DFT results

Formula  Space group  Functional  Remark  Mean atomic volume [A^3/atom]  lab value
NiBaGe2  #11  PET-OMat-S (machine-learned potential)  -  22.1  -
Nb4Pb2SrBa2O15  #156  HSE06  -  13.8  -
RhSc4Mg3  #123  PET-OMat-S (machine-learned potential)  -  21.9  -
Ni2La2Ca  #65  r2SCAN  -  26.7  -
Pd5Zn3  #65  PET-MAD-S 1.6 (machine-learned potential)  -  14.2  -
ZnNi4O5  #71  rigid-ion Morse (force field)  not the ground state  9.2  -
Ca3SO5  #44  HISS  -  14.3  -
NiCoRh2Sc4  #12  r2SCAN  -  16.0  -
silicon ditelluride  #15  PBEsol+D3  -  31.8  -
Hg3ZnS2Se2  #5  MACE-MPA-0 (machine-learned potential)  -  27.0  -
K2MnCl6  Fm-3m  N12  -  25.7  volume = 24.92 Å³/atom (diffraction)
cubic dysprosium dihydride  -  PBEsol  -  11.7  volume = 11.72 Å³/atom (diffraction)
MnCa2I6  #148  rVV10  -  37.8  -
Sn2IrEu  #63  CHGNet 0.3.0 (machine-learned potential)  -  24.1  -
UFe2Si2  I4/mmm  SevenNet-0 (machine-learned potential)  -  14.5  -
HfTe  #129  rVV10  -  25.9  -
BaMgPb  P4/nmm  LDA  -  32.1  -
AlInPd2  #123  PBEsol  -  15.6  -
CoMo5Fe  #38  r2SCAN  -  14.6  -
Al5TiRh2Cu4  #139  r2SCAN  -  13.2  -
BiCaBa  #129  r2SCAN  -  39.4  -
Ga2IrV5  #139  PBEsol  -  13.3  -
Co6BSnPb  #216  PBEsol  -  11.8  -
YSc5SiSe3S2  Cm  PBEsol  -  19.4  -
HfZnN2  #166  HSE06  -  13.7  -
Ru2CsAs2  #139  r2SCAN  -  24.4  -
Zn3MgHg2Be6Te12  #8  PBEsol  -  26.3  -
Zn4PtY5  #123  PBEsol  -  21.5  -
TiY3O6  #146  HSE06  -  13.3  -
Hf3S2SeTe3  #146  r²SCAN+D3(BJ)  -  27.1  -
AuCaAs  #187  MACE-MPA-0 (machine-learned potential)  -  23.0  -
Al4Pt2Ru  #12  OFR2  -  15.0  -